First-principles data

Tl$_2$CsF$_3$ [P$\bar{3}$m1] / DFT-r2SCAN / volume 23.3 Å³ per atom
PO2Cl3 [Pc] / r2SCAN+D4 / volume 24.1 Å³ per atom
Ni$_{11}$Ge$_2$Te$_4$ [P4mm] / r2SCAN+rVV10 / volume 15.0 Å³ per atom
Fe$_4$BaCsAs$_4$ [P4/mmm] / DFT-r2SCAN / volume 22.9 Å³ per atom
CsSb$_2$ [C2/m] / r2SCAN+rVV10 / volume 43.0 Å³ per atom
Al$_2$LaGe$_2$ [R$\bar{3}$m] / DFT-PBE / volume 23.8 Å³ per atom; vs measured: Al2LaGe2 (P-3m1): volume 22.43 Å³/atom (diffraction)
2H-NbLiSe$_2$ / DFT-r2SCAN / volume 18.2 Å³ per atom
perovskite YGaO3 [Pnma] / DFT-r2SCAN / volume 11.0 Å³ per atom
ZrCs$_2$F$_6$ [P$\bar{3}$m1] / DFT-PBE / volume 21.1 Å³ per atom; vs measured: volume 19.81 Å³/atom (diffraction)
AgCrK$_4$As$_3$ [P2$_1$/m] / r2SCAN+rVV10 / volume 28.9 Å³ per atom
Cs2In2ClF5 [I4mm] / r2SCAN+rVV10 / volume 22.5 Å³ per atom
TaZrSe$_4$ [P2/m] / r2SCAN+rVV10 / volume 23.6 Å³ per atom
PtK$_2$I$_6$ [R$\bar{3}$] / r2SCAN+rVV10 / volume 37.5 Å³ per atom; vs measured: PtK2I6 (P4/mnc): volume 37.90 Å³/atom (diffraction)
KBS2 [I-42d] / HSEsol / volume 18.2 Å³ per atom; vs measured: KBS2 (R-3c): volume 24.41 Å³/atom (diffraction)
RhSc$_5$ [Cmcm] / DFT-PBE / volume 22.4 Å³ per atom
Tl$_2$SbCl$_5$ [C2] / HSEsol / volume 37.0 Å³ per atom